Simulation summary

When HgPtCs2Br6 in I4/mmm, #139 is calculated with HSE06, the calculated E_gap is 2.01 eV. We ran LDA on a sheet of PdSe6I2 in P-1, #2 (1L) and found that its calculated E_gap is 1.14 eV. When the InRh2La2(100) surface in P4/mbm, #127 (7.6 Å slab) is calculated with HSE12, the calculated E_gap is 0.00 eV. When SnAu4GeSb2 in Imma, #74 is calculated with HSE06, the calculated E_gap is 0.00 eV. When a (100) film of Ga2HfY2 (thickness ≈ 14 Å, indices referred to the ordered cell, Al substituted for the outermost Ga) is calculated with PBEsol, the calculated E_gap is 0.00 eV. We ran HSE06 on IrInO4 in P2/c (remark: doubtful) and found that its calculated E_gap is 0.29 eV. We ran LDA on a sheet of PtOF2 in Pca21, #29 (1L) and found that its calculated E_gap is 0.59 eV. When the Ag2TeI4(100) surface in I4/m, #87 (12.0 Å slab) is calculated with HSEsol, the calculated E_gap is 1.87 eV. We ran HSE06 on the GaV3C(110) surface in Cmcm, #63 (11.3 Å slab) and found that its calculated E_gap is 0.00 eV. When Co2Lu4Mg3 in P2/m, #10 is calculated with HSE06, the calculated E_gap is 0.00 eV. When WCaBa2O6 in C2/m, #12 is calculated with PBEsol, the calculated E_gap is 2.90 eV. In the lab, WCaBa2O6 (I4/m) shows an optical gap of 3.6 eV (at room temperature, from the onset of optical absorption). We ran vdW-DF3-opt1 on CuLaO3 in Pbcm, #57 and found that its calculated E_gap is 1.02 eV. When a (001) film of BiZrSc (thickness ≈ 8 Å, indices referred to the ordered cell, Lu substituted for the outermost Sc) is calculated with HSE06, the calculated E_gap is 0.00 eV. When Au2PdTi in Pmmn, #59 is calculated with HSE06, the calculated E_gap is 0.00 eV. When ScYSe2 in P-3m1, #164 is calculated with r2SCAN+SOC, the calculated E_gap is 0.00 eV. We ran HSE06 on the Hg2CuBS4(100) surface in I-4, #82 (8.2 Å slab) (remark: doubtful: a missing or small moment may come from starting with too little spin, or none) and found that its calculated E_gap is 0.00 eV.